First-principles data

1. orthorhombic MgCdZn$_{2}$O$_{4}$ in Amm2: DFT (PBEsol) heat of formation -1.63 eV atom⁻¹
2. BaSrZrTiO6 in I-4: MACE-MPA-0+D3(BJ) (machine-learned potential) cell volume per atom 13.5 Å^3/atom
3. rhombohedral MgZnO$_{2}$ in R$\bar{3}$m, neutral antisite Mg on the Zn sublattice ($\mathrm{Mg_{Zn}}$), 52-atom cell, from the pure elements: r2SCAN meta-GGA ΔE$_{f}$ -2.90 eV
4. In2CTe in R3m, (11-20) surface, 5.9 Å film: WC (remark: doubtful: it includes the strain energy of another functional's geometry) specific surface energy 0.65 J/m²
5. MgCdSn2O6 in Cm, neutral O vacancy (site 5 of 6), 30-atom cell: DFT (PBE) average outward relaxation of the first-neighbor shell around the defect 0.010 Å, largest displacement magnitude among host-lattice atoms 0.171 Å
6. rhombohedral InGaPAs in R3m, neutral interstitial In ($\mathrm{In_{i}}$), 28-atom cell: DFT-LDA largest displacement magnitude among host-lattice atoms 2.434 Å
7. Cd2Mg2S3Se in Pmm2, Bi substituting for Mg (next to 4 S), 25% Bi: r2SCAN meta-GGA maximum spin magnetic moment on a single atom 0.354 μB
8. Sb$_{2}$Se$_{2}$Te, neutral Se vacancy ($\mathrm{V_{Se}}$) (6-fold site) in a sheet, under -1.5% of biaxial strain in its plane, 35-atom cell: DFT (PBE) thickness between the outermost atoms 7.288 Å, average outward relaxation of the first-neighbor shell around the defect -0.087 Å, largest displacement magnitude among host-lattice atoms 0.297 Å
9. hexagonal TaNbC$_{2}$(11$\bar{2}$0) slab in P$\bar{6}$m2, 4.6 Å film: DFT (PBE) theoretical E$_{g}$ 0.00 eV
10. orthorhombic HfZrN in Pmn2$_{1}$, Nb replacing Zr ($\mathrm{Nb_{Zr}}$), 1 in 8: DFT (PBEsol) D(E) averaged from about 0.4 eV below to about 0.4 eV above E$_{F}$ 0.449 states/eV per atom
11. bcc Fe in Im-3m, (110) surface, 11.8 Å film: r2SCAN meta-GGA work function φ 5.02 eV; vs measured: work function = 5 eV (single crystal, (110) face, clean surface)
12. Al$_{5}$Ga$_{3}$Te$_{4}$Se$_{4}$, nanosheet: PBE0@PBE theoretical E$_{g}$ 2.64 eV
13. tetragonal Eu$_{2}$STe in P4/mmm: DFT (PBE) magnetization M 3.49 Bohr magnetons per atom
14. delta′-NbN, neutral interstitial N ($\mathrm{N_{i}}$), 36-atom cell, Nb-rich: DFT (PBE) (remark: doubtful: it includes the strain energy of another functional's geometry) ΔE$_{f}$ 7.14 eV
15. triclinic CuZn$_{2}$As$_{2}$O$_{8}$(001) slab in P$\bar{1}$, 18.8 Å film: PBE+D3(BJ) CBM depth below vacuum 5.55 eV
16. orthorhombic CrVO$_{4}$: DFT-LDA cell volume per atom 10.9 Å^3/atom; vs measured: volume = 11.38 Å³/atom (diffraction)